Calculated properties

PBE predicts that orthorhombic MgCoO2 in Pmmm, no. 47 (in the CdCoO2 lattice) has a net spin moment of 0.00 μB/atom. PBEsol gives orthorhombic La4Mn3FeSi4 in Pmm2, no. 25 ((001) biaxial strain, ε = -3%) a net spin moment of 0.47 μB/atom. PBEsol+D3(BJ) gives H12CuSnN2O6 in P-1 a net spin moment of 0.05 μB/atom. LDA predicts that B20 manganese monogermanide has a net spin moment of 0.99 μB/atom. In experiments on it, the saturation moment per atom is 0.95 μB (B20, in a saturating field, 5 K, approximate; field-induced technical saturation above about 13 T, helimagnet, magnetization curves). PBEsol gives tetragonal NiAgPt2 in P4/mmm, no. 123 a net spin moment of 0.26 μB/atom. PBE predicts that orthorhombic FePt2Ni9 in Cmmm, no. 65 has a net spin moment of 0.80 μB/atom. LDA gives trigonal FeCoNi in P3m1, no. 156 ((0001) biaxial strain, ε = +1.5%) a net spin moment of 1.58 μB/atom. In experiments on unstrained Fe0.3333Co0.3333Ni0.3333 (alloy, Fm-3m), the saturation moment per atom is 1.7 μB (5 K, SQUID magnetometry). PBE+U gives rutile manganese(II) fluoride in P42/mnm, no. 136 (+3.6% biaxial strain in (001), no Poisson relaxation) (remark: not the ground state) a net spin moment of 1.67 μB/atom. SCAN predicts that tetragonal InFePI in P4mm, no. 99 has a net spin moment of 0.57 μB/atom. PBEsol predicts that Heusler MnCo2Sb in Fm-3m has a net spin moment of 1.48 μB/atom. HSE06 gives a nanosheet of VSn2S6 a net spin moment of 0.11 μB/atom. r2SCAN gives tetragonal SrFeNO2 in P4/mmm, no. 123 a net spin moment of 0.53 μB/atom.